First-principles data

Formula  Symmetry  Case  Theory  Remark  Result  measured
normal spinel magnesium orthostannate  Fd-3m  under 10 GPa pressure  PBEsol  -  lattice constant a 8.416 Å; density 5.155 g/cm³; mean distance to the nearest neighbour 1.973 Å; shortest distance from O to its first shell of neighbours 1.949 Å; longest distance from O to its first shell of neighbours 2.034 Å; change in volume -5.630 %  Mg2SnO4 (Fd-3m) at ambient pressure: density = 4.74 g/cm³; Mg2SnO4 (H1_1 (spinel type), Fd-3m) at ambient pressure: a = 8.6 Å (diffraction)
gamma-CuBr  F-43m  +1% biaxial strain in the (001) plane  PET-OMAD-S (machine-learned potential)  without LO-TO splitting  highest zone-center phonon 142 cm-1  unstrained CuBr (F-43m): highest zone-centre phonon = 135 cm⁻¹ (77 K, inelastic neutron scattering)
Ni2InSb  Pmm2  at 4 GPa  PBEsol  doubtful  lattice constant a 3.494 Å; lattice constant b 3.481 Å  -
VWN2  P6_3/mmc  -  MACE-MPA-0 (machine-learned potential)  -  volume 9.4 Å³/atom  -
TiS (titanium monosulphide)  P-6m2  -  r2SCAN  -  volume 14.9 Å³/atom  TiS (R-3m): volume = 14.86 Å³/atom (diffraction)
cristobalite-like boron orthophosphate  -  -  PBEsol  -  elastic constant C33 158.8 GPa; elastic constant C44 61.20 GPa; Poisson's ratio (Hill average) 0.110; longitudinal speed of sound in a polycrystal 7.030 km/s; transverse speed of sound in a polycrystal 4.655 km/s; elastic Debye temperature 688.3 K  -
Cs2SnI6  Fm-3m  -  r2SCAN  -  lowest optical phonon at the zone centre (negative if imaginary) 11.82 cm⁻¹  -
ZrSi5C6  P3m1  -  PBEsol  -  computed band gap 0.93 eV  -
AlGaP2Se8  C2  -  PBEsol  -  transverse speed of sound in a polycrystal 1.766 km/s; elastic Debye temperature 199.9 K  -
NbTaO5  I4mm  -  WC  -  volume 18.9 Å³/atom  -
FeTiBa2O6  P4/mmm  -  PBE  -  density of states within about 0.2 eV of the Fermi level 0.175 states/eV per atom; spin polarisation near the Fermi level -42.48 %; largest spin moment on one atom 2.775 μB  -
SnTiS4  P3m1  -  MACE-MPA-0+D3(BJ) (machine-learned potential)  without LO-TO splitting  highest zone-center phonon 358 cm-1  -